DFT results

InSbSe$_{4}$ (space group P2/m, no. 10) / optB86b-vdW / atomic volume 25 Å³/atom
wollastonite (CaSiO3) (space group P-1) / DFT (r2SCAN) / atomic volume 13 Å³/atom [experiment: volume = 13.23 Å³/atom (diffraction)]
NaAgPdSe$_{2}$ (space group Cmc2$_{1}$, no. 36) / r2SCAN+rVV10 / atomic volume 20 Å³/atom
ZnAlSbTe (space group R3m) / DFT (PBEsol) / atomic volume 29 Å³/atom
SrHfS$_{3}$ (space group Pnma, no. 62) / HSE06+D3 / atomic volume 22 Å³/atom
Ni$_{4}$TiGeO$_{8}$ (space group Immm, no. 71) / r2SCAN+U / atomic volume 10 Å³/atom
nevskite (BiSe) / r2SCAN+rVV10 / atomic volume 30 Å³/atom [experiment: BiSe (Fm-3m): volume = 26.87 Å³/atom (diffraction)]
Rb$_{2}$Sc$_{4}$O$_{7}$ (space group P$\bar{3}$1m, no. 162) / DFT (r2SCAN) / atomic volume 15 Å³/atom